First-principles data

compound  symmetry  case  observed  functional  remark  result
HgCd2SeS2  Cmc21  -  -  HSE06 hybrid DFT  -  theoretical minimum direct band gap 1.39 eV
HfTiV4  R3m  -  -  r2SCAN meta-GGA  the magnetic order is undecided  magnetization M 0.0 μB/atom
Be6Si4CO12  I-43m  -  -  r2SCAN meta-GGA  -  magnetization M 0.0 μB/atom
Cr2TiO5  C2/c  -  -  r2SCAN meta-GGA  -  first-step mass uptake from ice 7.8 %
MgCdI4  I-4  -  -  HSE06 hybrid DFT  -  theoretical minimum direct band gap 3.80 eV
Cs6TlMnO6  P21/m  -  -  r2SCAN meta-GGA  the magnetic order is undecided  maximum local magnetic moment 1.46 Bohr magnetons; net magnetization 0.00 T; energy advantage of parallel spin alignment over the best alternative arrangement 0.0 meV per magnetic atom
Y2O2Te  P-3m1  temperature: 300  -  r2SCAN meta-GGA  -  κL along the highest-κ direction at 300 K (r2SCAN, BTE) 10.89 W/(m K); isotopically pure average lattice thermal conductivity at 300 K (r2SCAN, BTE) 10.85 W/(m K); four-phonon contribution to the total scattering rate of heat-carrying phonons at 300 K (BTE, r2SCAN) 5.0 %; Λ50 at 300 K (phonon BTE, r2SCAN) 35.3 nm; r2SCAN phonon thermal conductivity in the a direction at 300 K from Boltzmann transport theory 10.89 W/(m K); b-axis κl at T = 300 K obtained by solving the BTE with the r²SCAN functional 10.89 W/(m K)
B2O3-I  -  -  B2O3 (Cmc21): bulk modulus 169 GPa (powder, synchrotron X-ray diffraction in a diamond anvil cell)  a learned potential, Reuss's bound at 300 K, on a structure that the potential relaxed and DFT didn't  -  Reuss-averaged bulk modulus BR at 300 K (ML potential) 43.6 GPa
MgPdO3  R-3  gap: HSE06  -  r2SCAN with the gap of HSE06, with independent particles  -  film thickness required to reach an optical density of 3 at 193 nm 46 nm; film refractive index at 193 nm 1.42; k_film(193 nm) 2.35
NbNi2Zn  P63/mmc  -  -  r2SCAN meta-GGA  -  calculated density 8.62 g/cm3; energy relative to the most stable decomposition products 35 meV per atom; cohesive energy 4.53 eV per atom; electronic density of states at the Fermi level N(EF) 0.74 per eV per atom
Rb5PdO2Te  P4/mmm  -  -  HSE06 with independent particles  -  independent-particle optical dielectric constant from the HSE06 band structure 3.58; optical absorption coefficient at 248 nm (HSE06 bands) 38.37 per μm
FeHfTe  F-43m  -  -  r2SCAN meta-GGA  -  bulk modulus K 155 GPa
BaAgBiSe3  P21/m  -  -  HSE06 hybrid DFT  -  theoretical Eg 1.6 eV
SrMgOTe  P63mc  -  -  r2SCAN meta-GGA  -  calculated density 4.27 g/cm3; cohesive energy 4.23 eV per atom
Ga4Sb3As (102) surface  I-42m  -  -  r2SCAN meta-GGA  -  surface energy σ 0.6 J m-2
FeNi3B2  Fmm2  -  -  r2SCAN meta-GGA  -  ΔHf -0.2 eV per atom
SiC  Pnnm  -  SiC (alpha, wurtzite, P63mc): electron mass 0.6 m_e (300 K)  a calculation of effective masses (r2SCAN on HSE06's structure, without spin-orbit coupling)  -  effective electron mass mn* in the direction of lowest mass 0.28 mₑ; electron effective mass in the heaviest direction 0.44 mₑ; electron density-of-states effective mass 0.59 mₑ; energy of the next band above the CBM at the same k-point, relative to the CBM 0.83 eV; smallest splitting between the lowest and next conduction bands near the conduction band minimum 0.51 eV; abs(Ec↑ − Ec↓) 0.00 eV
Ba8Al16O31  P1  -  -  r2SCAN meta-GGA  -  ΔHf -3.3 eV per atom
Hf3P4  I-43d  -  -  r2SCAN meta-GGA  -  ΔHf -1.1 eV per atom
Mg12S23  P3  temperature: 300  -  Boltzmann equation in the hybrid HSE06  -  directionally averaged HSE06 κL at 300 K 1.72 W/(m K); smallest principal value of the HSE06 BTE lattice thermal conductivity tensor at 300 K 1.59 W/(m K); HSE06 Boltzmann-transport lattice thermal conductivity anisotropy (highest/lowest direction) at 300 K 1.12; mean relative phonon linewidth at 300 K (BTE, HSE06) 3.08 %; ratio of coherences' conductivity κC to total lattice thermal conductivity at 300 K (Boltzmann equation, HSE06) 42.10 %
CaSnWO6  P312  -  -  HSE06 hybrid DFT  -  theoretical minimum direct band gap 4.28 eV
Ru2Si  Pnma  -  -  r2SCAN meta-GGA  -  r2SCAN resistivity of a square wire of width 8 nm at 300 K, including any spin-orbit correction 35.0 uOhm cm; r2SCAN Drude scattering time τ of electrons at 300 K, including any SOC correction 9.4 fs; Ziman resistivity ρe-ph at T = 77 K (r²SCAN plus SOC correction, if any) 5.24 uOhm cm; plasma frequency (r2SCAN, with any SOC correction) 3.64 eV; relative increase in electron-phonon resistivity with temperature at 300 K in r²SCAN (spin-orbit correction included, if any) 0.376 % per K; r2SCAN electrical resistivity anisotropy ratio (max/min, including any SOC correction) 2.19
CuGeAsTe  P21/c  -  -  r2SCAN+rVV10  -  calculated density 5.83 g/cm3; energy relative to the most stable decomposition products 52 meV per atom; cohesive energy 3.47 eV per atom; electronic density of states at the Fermi level N(EF) 0.15 per eV per atom
HfNb2Bi  P42/mmc  -  -  r2SCAN+rVV10  -  calculated density 11.92 g/cm3; energy relative to the most stable decomposition products 101 meV per atom; cohesive energy 5.72 eV per atom; electronic density of states at the Fermi level N(EF) 0.83 per eV per atom